DFT results

Within GGA-PBEsol, CuAgBa$_2$ in R3m, rhombohedral (-1% biaxial strain in the (11-20) plane) is found to have a density of electronic states g(E) within roughly 0.2 eV on either side of the Fermi level of 0.674 states/eV per atom, a mean carrier speed at the Fermi energy of 3.708 10⁵ m/s, an energy relative to the unstrained structure of 0.765 meV per atom and an average in-plane stress (tensile positive) of -0.324 GPa. Within DD-RSH-CAM, lead(II) oxide in P6$_3$mc, hexagonal is found to have a calculated minimum direct band gap of 3.330 eV. In experiments on PbO (P4/nmm), the smallest direct gap is 2.84 eV (300 K, optical absorption). Within r²SCAN, CoMo$_2$Ti$_3$ in P4/mmm, tetragonal (remark: without LO-TO splitting) is found to have an ω$_{max}$(Γ) of 304 cm-1. Within r2SCAN+rVV10, Ga$_2$Ni$_3$Mn in P-3m1, trigonal (-0.75% biaxial strain in the (0001) plane) is found to have a mean atomic volume of 11.8 Å³ per atom. Within EAM (force field), AlAg$_2$ in C2/m, monoclinic is found to have a min. optical phonon freq. at Γ (imag. as negative) of 62.46 cm-1. Within DD-r2SCANH, Ge$_6$SiO$_8$ in F-43m, cubic is found to have a calculated band gap of 4.18 eV. Within SevenNet-0 (machine-learned potential), barium hexafluoropalladate in Fm-3m, cubic is found to have a min. optical phonon freq. at Γ (imag. as negative) of -124.5 cm-1. Cu$_7$Si in Fm-3m, cubic was studied in r²SCAN (remark: without LO-TO splitting), where its ω$_{max}$(Γ) equals 286 cm-1. Within r²SCAN, Cu$_2$NiLa in R-3m, rhombohedral (on the lattice of SrNiCu2) is found to have an average distance from each atom to its closest neighbor of 2.577 Å and a mean bond length between the La site and its 14 nearest neighbours of 3.311 Å. Within r2SCAN+rVV10, Co2NiAl3 in C2/m (-4.5% biaxial strain in the (001) plane) is found to have a mean atomic volume of 11.2 Å³ per atom. MgCdO2 in R-3m (-1% biaxial strain in the (0001) plane) was studied in rev-vdW-DF2, where its mean atomic volume equals 11.2 Å³ per atom. CuCa$_2$O$_4$ in I4/mmm, tetragonal was studied in MACE-MPA-0 (machine-learned potential), where its formation energy equals -1.97 eV per atom. ordered MgS$_{0.2}$Te$_{0.8}$ in I-4m2, tetragonal was studied in r²SCAN (remark: without LO-TO splitting), where its ω$_{max}$(Γ) equals 316 cm-1. KCsO$_2$Cl in Cm, monoclinic was studied in r²SCAN, where its mean bond length between the K site and its 7 nearest neighbours equals 2.967 Å. TaV$_2$ in P-3m1, trigonal was studied in r²SCAN, where its formation energy equals 0.07 eV per atom. AgK$_2$Sb in Cmcm, orthorhombic was studied in GGA-PBEsol, where its static k value equals 12.2.